Y3Sb2Te (space group P-3m1), (10-12) facet | DFT (r2SCAN) | workfunction: 3.2 eV
Al3Cu12Si (space group P4/mmm), (1 1 4) facet | DFT (r2SCAN) | workfunction: 4.9 eV
Ni4DySi (space group Cmmm), (1 3 0) facet, nonmagnetic calculation | DFT (r2SCAN) | workfunction: 4.3 eV
SrAu4Zn6 (space group P-6m2), (11-20) surface | DFT (r2SCAN) | workfunction: 4.1 eV
Al3Ti4 (space group P6/mmm), (20-21) facet | DFT (r2SCAN) | workfunction: 3.9 eV
AlCo6Sc12 (space group Im-3), (2 1 1) facet | DFT (r2SCAN) | workfunction: 3.2 eV
V3Zn (space group Pm-3n), (111) surface | DFT (r2SCAN) | workfunction: 4.0 eV
Sc4AsSe3 (space group I4/mmm), (1 0 0) facet | DFT (r2SCAN) | workfunction: 3.0 eV
Hf5Al2N3 (space group R-3m), (01-12) facet | DFT (r2SCAN) | workfunction: 3.5 eV
Pt2Ni3B2 (space group C2/m), (1 0 1) facet, nonmagnetic calculation | DFT (r2SCAN) | workfunction: 5.2 eV
Ra2Ge (space group Fm-3m), (211) surface | DFT (r2SCAN) | workfunction: 2.3 eV
perovskite SrIrO3 (space group Pnma), (100) surface | DFT (r2SCAN) | workfunction: 5.2 eV [experimental value: SrIrO3 (orthorhombic perovskite, Pnma): work function 5.3 eV (film, XPS secondary electron cut-off)]
Co2GeAs (space group P21/c), (10-1) surface, no spin | DFT (r2SCAN) | workfunction: 5.0 eV
Zr2Ta2C3 (space group C2/m), (201) surface | DFT (r2SCAN) | workfunction: 3.7 eV
SnCu2Tl2Te4 (space group Ibam), (1 0 1) facet | r²SCAN+rVV10 | workfunction: 4.9 eV
SnHf2P (space group P6_3/mmc), (10-10) facet | DFT (r2SCAN) | workfunction: 3.7 eV
Fe4NaAs2 (space group R-3m), (0001) facet | DFT (r2SCAN) | workfunction: 1.8 eV
Al2Ir2La (space group P4/nmm), (1 0 3) facet | DFT (r2SCAN) | workfunction: 3.9 eV
CuTi2Ge4 (space group Cmcm), (0 6 1) facet | DFT (r2SCAN) | workfunction: 4.6 eV
Ni2B (dinickel boride) (space group Pnma), (1 1 2) facet, nonmagnetic calculation | DFT (r2SCAN) | workfunction: 5.1 eV
Rh2TaGa (space group Fm-3m), (110) surface | DFT (r2SCAN) | workfunction: 4.6 eV
Sc3BiTe2 (space group R-3m), (01-15) facet | r²SCAN+rVV10 | workfunction: 3.0 eV
Ba2Zn3In5 (space group Ibam), (101) surface | DFT (r2SCAN) | workfunction: 3.5 eV
A15 Ti3Hg (space group Pm-3n), (111) surface | DFT (r2SCAN) | workfunction: 3.7 eV